First-principles data

Calculations on Mg2SSe (R-3m) (+1.2% biaxial strain in the (11-20) plane) with mBJ (remark: doubtful) yield an effective mass of electrons of 0.36 m0.
With PBE+D3(BJ), we obtain for hexagonal MoReS2Se2 (P-6m2) (+1.2% (0001) biaxial strain) a cell parameter a of 3.188 Å, a c-axis lattice parameter of 12.39 Å, a calculated density of 7.676 g/cm3, an avg. NN distance rNN of 2.471 Å, a shortest Se–neighbor distance in the first coordination shell of 2.530 Å and a largest Se–ligand distance in the first coordination shell of 2.530 Å.
With PBEsol, we obtain for rhombohedral Na2BiNbO6 (R3) (cell parameters taken from Na2TaNbO6) a static k value of 45.0.
With MACE-MPA-0 (machine-learned potential), we obtain for tetragonal Fe2Co3Pt3 (P-4m2) (-2.4% uniaxial deformation along [001]) an E_strain of 4.207 meV per atom and a uniaxial stress σ (positive in tension) of -4.136 GPa.
With PBEsol, we obtain for orthorhombic PtNiGeSi (Pmn21) a cell parameter a of 3.495 Å, a b lattice parameter of 5.514 Å, a c-axis lattice parameter of 5.848 Å, a calculated density of 10.45 g/cm3, an avg. NN distance rNN of 2.399 Å and a shortest Ge–neighbor distance in the first coordination shell of 2.427 Å.
With PBE, we obtain for CuAu-ordered GaAlN2 (P-4m2) a static k value of 9.6.
With PBE, we obtain for Al2PAs (P-4m2) (-2.4% biaxial strain in the (001) plane) (remark: without LO-TO splitting) a top zone-centre optical mode of 415 cm-1.
With PBEsol, we obtain for tetragonal ordered Mg1.5Cd1.5Sb2 (P-42m) (under 1.5 GPa pressure) a cell parameter a of 6.606 Å, a c-axis lattice parameter of 6.453 Å, a calculated density of 5.290 g/cm3, an avg. NN distance rNN of 2.828 Å, a shortest Sb–neighbor distance in the first coordination shell of 2.812 Å and a largest Sb–ligand distance in the first coordination shell of 2.866 Å.
With LAK, we obtain for tetragonal PdNiGaAl (P4mm) a calculated band gap of 0.00 eV.
Calculations on tetragonal BaPbZrHfO6 (I-4) with PBEsol yield a volume per atom of 14.2 Å³ per atom.
With HSE06@PBE, we obtain for trigonal ordered TlGaS0.5Se1.5 (P3m1) (remark: doubtful: the gap is so narrow that the bands may be crossed or inverted) a calculated band gap of 0.03 eV.
With r²SCAN+rVV10, we obtain for tetragonal Be12Cr (I4/mmm) a magnetic moment of 0.15 μB per atom. As measured, it has a saturation moment per atom of 0.023 μB (Mn12Th type).
With r²SCAN, we obtain for C54 titanium disilicide (+2.4% (001) biaxial strain) a calculated band gap of 0.00 eV. Measurements on unstrained TiSi2 (Fddd) find a band gap of 0 eV (a metal, no gap).
With MACE-MPA-0 (machine-learned potential), we obtain for orthorhombic PbB2CGe (Ima2) (under 9 GPa pressure) a volume per atom of 13.8 Å³ per atom.
Calculations on orthorhombic Cu5ZnO6 (Amm2) with r²SCAN yield a volume per atom of 10.6 Å³ per atom.
Calculations on MgGeN2 (P3m1) with HSE06 yield a calculated smallest valence-to-conduction band gap at the same k-point of 1.444 eV. When MgGeN2 (Pna21) is measured, the band gap is 4.28 eV (film, optical transmittance).
With LDA, we obtain for NiO2 (R-3m) (+1.2% biaxial strain in the (0001) plane) a volume per atom of 10.3 Å³ per atom.
With PBE, we obtain for rhombohedral Nb4Te3 (R-3m) a density of states N(E) averaged over approximately EF ± 0.2 eV of 1.101 states/eV per atom.
With PBEsol, we obtain for cubic NiHg4 (Im-3m) a cell parameter a of 6.033 Å, a calculated density of 13.02 g/cm3 and an avg. NN distance rNN of 2.612 Å. In experiments on NiHg4 (Im-3m), a = 6.016 Å (bcc).
Calculations on a sheet of MnBi2S4 with PBEsol yield a highest spin magnetic moment among all atomic sites of 4.256 μB.
With r²SCAN, we obtain for a 2D sheet of BiSb3Se2Te4 a calculated smallest valence-to-conduction band gap at the same k-point of 1.133 eV.
Calculations on tetragonal Fe8Co7Ni (P4/mmm) (-1% (001) biaxial strain) with PBE yield a cell parameter a of 2.819 Å, a c-axis lattice parameter of 23.03 Å, a calculated density of 8.328 g/cm3, an avg. NN distance rNN of 2.456 Å, a shortest Ni–neighbor distance in the first coordination shell of 2.476 Å and a largest Ni–ligand distance in the first coordination shell of 2.476 Å.
Calculations on monoclinic In2GaAl3P6 (Cm) with PBEsol yield a cell parameter a of 20.56 Å, a b lattice parameter of 3.959 Å, a c-axis lattice parameter of 6.863 Å, a calculated density of 3.570 g/cm3, an avg. NN distance rNN of 2.387 Å and a conventional-cell β of 109.5 deg.
Calculations on tetragonal Ba3HfTi2O9 (P4mm) (-2.4% (001) biaxial strain) with PBE yield a cell parameter a of 3.998 Å, a c-axis lattice parameter of 12.94 Å, a calculated density of 6.669 g/cm3, an avg. NN distance rNN of 2.119 Å, a shortest O–neighbor distance in the first coordination shell of 1.817 Å and a largest O–ligand distance in the first coordination shell of 2.363 Å.
With r²SCAN, we obtain for monoclinic HfZrTiSiO8 (P2) a volume per atom of 11.9 Å³ per atom.
With LDA, we obtain for hexagonal CdSnSe2 (P-6m2) (remark: doubtful: it includes the strain energy of another functional's geometry) a formation energy of -0.21 eV per atom.
With PBE, we obtain for BaSrTi2O6 (I4mm) a cell parameter a of 5.612 Å, a c-axis lattice parameter of 8.197 Å, a calculated density of 5.360 g/cm3 and an avg. NN distance rNN of 2.081 Å.
Calculations on monoclinic Ti3PtSi4 (Pm) (+2% uniaxial deformation along [001]) with PBEsol yield a largest Ti–ligand distance in the first coordination shell of 2.768 Å.
With HSE06, we obtain for Ba2RuTaO6 (P4/mmm) a highest spin magnetic moment among all atomic sites of 0.668 μB.
Calculations on gallium nitride with PBE yield a lowest zone-center optical phonon frequency (negative if imaginary) of 136.0 cm-1, an average high-frequency dielectric constant of 5.960 and a direction-averaged n(0) of 2.441. When it is measured, the electronic permittivity is 5.35 and the refractive index is 2.4 (hexagonal).
Calculations on Pb3ZrNb2O9 (Cmmm) (+0.8% biaxial strain in the (001) plane) with PBEsol yield a density of states N(E) averaged over approximately EF ± 0.4 eV of 0.321 states/eV per atom, an E_strain of 2.057 meV per atom and a mean biaxial stress (tension positive) of 2.910 GPa.
Calculations on aluminum arsenide with HSE06 yield a calculated smallest valence-to-conduction band gap at the same k-point of 2.873 eV. Experiment gives it a smallest direct gap of 2.95 eV (cubic).